When LiNa3Cl3I in R3m (+2% biaxial strain in the (0001) plane) is calculated with SevenNet-l3i5+D3(BJ) (machine-learned potential), the cell volume per atom is 23 Å3/atom.

We ran MACE-MPA-0 (machine-learned potential) on β-FeB in Pnma (-2.4% biaxial strain in the (100) plane) and found that its cell volume per atom is 8 Å3/atom. As measured, unstrained FeB (Pnma) has a volume of 8.23 Å³/atom (300 K, diffraction).

We ran r2SCAN meta-GGA on Cu2O in Pn-3m and found that its calculated minimum vertical band gap is 0.794 eV. Experimentally, it has a band gap of 2.17 eV (0 K, direct).

We ran DFT (PBEsol) on ordered Sn0.5Ge0.5O2 in Cmmm and found that its lowest optical phonon frequency at Γ (imaginary shown as negative) is 114.0 cm-1.

We ran WC on Ti2NbCN2 in Immm and found that its N(E) within ~0.2 eV of EF is 0.362 states/eV per atom.

When IrRu2Nb in Fm-3m is calculated with DFT-LDA, the N(E) within ~0.2 eV of EF is 2.037 states/eV per atom and the average band velocity magnitude at EF is 2.340 10⁵ m/s.

We ran DFT (PBE) on VTaSe5 in Pm (on the lattice of TaNbSe5) and found that its N(E) within ~0.2 eV of EF is 0.479 states/eV per atom, its spin polarization near EF is 52.77 % and its largest local spin magnetic moment μ_spin is 1.740 μB.

We ran rSCAN on ordered Si0.5Ge0.25Sn0.25 in Pmm2 and found that its N(E) within ~0.2 eV of EF is 0.086 states/eV per atom.

We ran DFT (PBEsol) on HoOs2Pb2 in I4/mmm (on the lattice of HoOs2Sn2) and found that its N(E) within ~0.2 eV of EF is 1.444 states/eV per atom, its spin polarization near EF is -50.39 % and its largest local spin magnetic moment μ_spin is 3.521 μB.

When a 2D sheet of MoS3 (+1% biaxial strain in its plane) is calculated with HSE06 hybrid DFT, the calculated minimum vertical band gap is 1.394 eV.

When HfSiC2 in R3m is calculated with PET-OMat-S (machine-learned potential), the bulk modulus is 159 GPa.

When Pb6S3Se2Te in P2/m is calculated with PBE0 (remark: doubtful: the step to a band edge, which was taken from another method's bands, may not hold here), the calculated minimum vertical band gap is 1.103 eV.

We ran DFT (PBEsol) on PdNi7 in Fm-3m and found that its N(E) within ~0.2 eV of EF is 1.602 states/eV per atom, its spin polarization near EF is -79.49 %, its arithmetic mean of the Voigt and Reuss shear moduli is 100.5 GPa, its Young's modulus (Voigt–Reuss–Hill average) is 261.9 GPa, its elastic stiffness coefficient c11 is 305.0 GPa and its elastic stiffness coefficient c12 is 179.9 GPa.

When WGeSi in Cm (-1.5% uniaxial strain along [010]) is calculated with r2SCAN meta-GGA, the length of lattice vector a is 8.647 Å, the b lattice parameter is 3.219 Å, the c is 12.71 Å, the density is 11.16 g cm⁻³, the average nearest-neighbor distance is 2.613 Å and the minimum first-shell distance around Si is 2.584 Å.

When MoHfLi2O6 in R3 (-0.5% uniaxial strain along [0001]) is calculated with DFT (PBEsol), the mean ε_trans is 0.152 %.

When VAgO3 in Fd-3m (on the lattice of AgTaO3) is calculated with r2SCAN meta-GGA, the average nearest-neighbor distance is 2.094 Å and the average distance from the V site to its 6 nearest neighbors is 1.936 Å.

When PtMgO2 in R-3m is calculated with MACE-MPA-0 (machine-learned potential), the cell volume per atom is 12 Å3/atom.

When HfBaCs2S4 in P-3m1 is calculated with PET-OMat-S (machine-learned potential), the enthalpy of formation is -1.3 eV per atom.

When Pt2NbSe4Te2 in C2/m is calculated with DFT (PBE), the calculated bandgap is 0.0 eV.

We ran MACE-MPA-0 (machine-learned potential) on Al3CuGd in I4mm and found that its cell volume per atom is 19 Å3/atom.

When SrCa2P2O8 in R-3m is calculated with r2SCAN meta-GGA, the cell volume per atom is 12 Å3/atom.

We ran HSE06 hybrid DFT on α-GeSe (+1.5% uniaxial strain along [001], other dimensions held) and found that its calculated minimum vertical band gap is 1.493 eV. Experiment gives unstrained GeSe (Pnma) a smallest direct gap of 1.15 eV (single crystal, room-temperature absorption).

We ran DFT (PBE) on Rb2WCl6 in Fm-3m and found that its enthalpy of formation is -1.4 eV per atom. Experiment gives it a formation enthalpy of -1429 kJ/mol (single crystal, 298 K).

We ran DFT (PBEsol) on Zr4C3N in R-3m (-2.25% biaxial strain in the (0001) plane) and found that its length of lattice vector a is 3.212 Å, its c is 32.54 Å, its density is 7.112 g cm⁻³, its average nearest-neighbor distance is 2.276 Å, its minimum first-shell distance around C is 2.256 Å and its maximum distance from C to its first-shell neighbors is 2.331 Å.

We ran DFT-LDA on Cd2MgS2Se in P3m1 (-2.4% biaxial strain in the (11-20) plane) (remark: without LO-TO splitting) and found that its highest phonon wavenumber at q = 0 (without LO–TO splitting) is 365 cm-1.

We ran PW91 on GaInNSb in R3m and found that its cell volume per atom is 23 Å3/atom.

When V4Mn3MgO12 in Im-3 is calculated with MACE-MPA-0 (machine-learned potential) (remark: without LO-TO splitting), the highest phonon wavenumber at q = 0 (without LO–TO splitting) is 466 cm-1.

We ran PET-OMat-S (machine-learned potential) on PtMg in Pm-3m and found that its enthalpy of formation is -0.8 eV per atom. Experimentally, PtMg (P213) has a formation enthalpy of -157 kJ/mol (give or take 0.022, at 298 K, by solution calorimetry).

We ran r2SCAN meta-GGA on ordered Ge0.5Si0.5O2 in P312 and found that its enthalpy of formation is -2.4 eV per atom.

When ZrSnO3 in Pm-3m (on the lattice of PbZrO3) is calculated with DFT (PBEsol), the calculated minimum vertical band gap is 1.702 eV.

We ran r2SCAN meta-GGA on V2Ti7Na2O19 in C2/m and found that its largest local spin magnetic moment μ_spin is 1.000 μB.

We ran DFT (PBEsol) on tetrataenite (FeNi) and found that its cell volume per atom is 11 Å3/atom. In experiments on it, the volume is 11.49 Å³/atom (diffraction).